Calculated properties

When In6AlP4As3 in R3m is calculated with DFT-r2SCAN, the crystallographic density D<sub>x</sub> is 4.841 g/cm³, the average distance from each atom to its closest neighbor is 2.543 Å, the a-axis lattice constant is 4.193 Å, the lattice constant c is 71.95 Å and the mean distance d<sub>avg</sub> of the 4 nearest atoms from the Al site is 2.509 Å. When SrCaO2 in Pnma is calculated with DFT-r2SCAN (remark: doubtful), the reciprocal of the direction-averaged inverse hole effective mass is 1.393 m_e. When Zr3CuPtNiAl3 in P-6 is calculated with MACE-MPA-0 (machine-learned potential), the Voigt–Reuss–Hill shear modulus is 49.23 GPa, the polycrystalline Young's modulus (Hill) is 131.1 GPa, the C<sub>11</sub> is 189.1 GPa, the C<sub>12</sub> is 86.06 GPa, the C<sub>13</sub> is 116.5 GPa and the C<sub>33</sub> is 154.2 GPa. When Rh3Zn5 in Cmmm is calculated with DFT-r2SCAN, the average DOS within approximately ±0.2 eV of the Fermi level is 0.281 states/eV per atom. When Ta3NbRh4In2 in Amm2 (+0.8% biaxial strain in the (010) plane) is calculated with PET-OMAD-S (machine-learned potential), the average volume per atom is 16.7 Å^3/atom. We ran DFT-PBEsol on TaTiMo<sub>2</sub> in C2/m and found that its electron-phonon resistivity at 300 K is 14.4 uOhm cm. When CaPd2P2 in P4/mmm is calculated with DFT-HSE06, the average DOS within approximately ±0.2 eV of the Fermi level is 0.265 states/eV per atom, the Voigt–Reuss–Hill shear modulus is 45.93 GPa, the polycrystalline Young's modulus (Hill) is 121.2 GPa, the C<sub>11</sub> is 178.9 GPa, the C<sub>12</sub> is 76.46 GPa and the C<sub>13</sub> is 67.53 GPa. When Sn<sub>2</sub>Pb<sub>2</sub>CGe<sub>3</sub> in Pmm2 is calculated with TASK, the average DOS within approximately ±0.2 eV of the Fermi level is 0.132 states/eV per atom. We ran DFT-HSE06 on Ag2CdSnSe2S2 in Pm and found that its Ag<sub>2</sub>CdSnS<sub>4</sub>–Ag<sub>2</sub>CdSnSe<sub>4</sub> mixing energy (Pm endmembers as reference) is 13.92 meV per atom. In the lab, GaAs (P63mc) shows a highest zone-centre phonon of 267 cm⁻¹ (nanostructure, Raman scattering at room temperature). When 2H-GaAs (strained +6.75% in shear between [0001] and [11-20]) is calculated with HISS (remark: without LO-TO splitting), the ω<sub>max</sub>(Γ) is 280 1/cm. When Pt<sub>2</sub>CdCu in P4/mmm is calculated with DFT-PBEsol (remark: without LO-TO splitting), the ω<sub>max</sub>(Γ) is 226 1/cm. When Mg<sub>2</sub>SeS in P3m1 (superlattice, 3/3 stacking) is calculated with TASK, the calculated bandgap energy is 5.20 eV. We ran DFT-PBEsol on Mn<sub>3</sub>Zn<sub>2</sub>Al in Cmmm and found that its formation energy per atom is -0.02 eV/atom. We ran LAK on RhLiCu<sub>4</sub> in F-43m and found that its average DOS within approximately ±0.2 eV of the Fermi level is 0.377 states/eV per atom. When Li<sub>2</sub>CaI<sub>4</sub> in Cmmm is calculated with r2SCAN+D3(BJ), the formation energy per atom is -1.79 eV/atom. When Al<sub>2</sub>InB<sub>2</sub>As<sub>5</sub> in Cm is calculated with DFT-HSE06, the formation energy per atom is -0.17 eV/atom. We ran DFT-r2SCAN on AgCuZnPbTe<sub>4</sub> in I-4 (remark: without LO-TO splitting) and found that its ω<sub>max</sub>(Γ) is 180 1/cm. We ran DFT-r2SCAN on CdMgS<sub>2</sub> in Pmn2<sub>1</sub> (-1.2% [001] uniaxial strain) and found that its average volume per atom is 23.9 Å^3/atom. We ran DFT-PBEsol on ZrAgCu in I4mm and found that its average volume per atom is 16.6 Å^3/atom. We ran MACE-MPA-0 (machine-learned potential) on Sn<sub>2</sub>PbSi in I-42d (+2% [110] uniaxial strain, lateral dimensions fixed) and found that its lowest zone-center optical phonon frequency (negative if imaginary) is 26.53 1/cm. We ran WC on LiNaGa<sub>2</sub>S<sub>4</sub> in I-4 and found that its average volume per atom is 21.8 Å^3/atom. We ran PET-MAD-S 1.6 (machine-learned potential) on Ag<sub>3</sub>TiF<sub>7</sub> in R3m and found that its C<sub>44</sub> is 18.17 GPa, its ν (Hill average) is 0.373, its longitudinal wave velocity of the polycrystalline aggregate is 3.947 km/s, its transverse wave speed c<sub>T</sub> in a polycrystalline solid is 1.774 km/s and its Θ<sub>D</sub> (elastic) is 252.4 K. We ran r2SCAN+D3(BJ) on NaAlP<sub>2</sub>SeS<sub>5</sub> in P1 and found that its average volume per atom is 21.3 Å^3/atom. We ran DFT-HSE06 on Na3LiCl4 in Imm2 and found that its average volume per atom is 25.6 Å^3/atom. When CaBr4 in P-1 is calculated with PBE0, the calculated bandgap energy is 3.70 eV. We ran DFT-HSE06 on PbIn<sub>4</sub>P<sub>4</sub>Se in R3m (using the CdIn<sub>4</sub>P<sub>4</sub>Se cell parameters) and found that its calculated bandgap energy is 0.93 eV. When Mo2ZrCN2 in P3m1 is calculated with DFT-PBEsol, the formation energy per atom is -0.63 eV/atom. We ran r2SCAN+D3(BJ) on CdI2-type HfS<sub>2</sub> (-4.5% [11-20] uniaxial strain, lateral dimensions fixed) and found that its calculated minimum direct band gap is 1.845 eV. When Hf<sub>5</sub>CN<sub>4</sub> in I4/m (under an applied pressure of 6 GPa) is calculated with DFT-PBEsol, the average volume per atom is 11.3 Å^3/atom. When TaZr<sub>3</sub>CN<sub>3</sub> in Pmm2 is calculated with vdW-DF, the formation energy per atom is -1.58 eV/atom. When GeMo3C3Sn in Amm2 is calculated with vdW-DF-cx (remark: doubtful: it includes the strain energy of another functional's geometry), the formation energy per atom is 0.60 eV/atom. When NbVAu2Al2 in C2/m is calculated with DFT-HSE06, the average volume per atom is 16.3 Å^3/atom.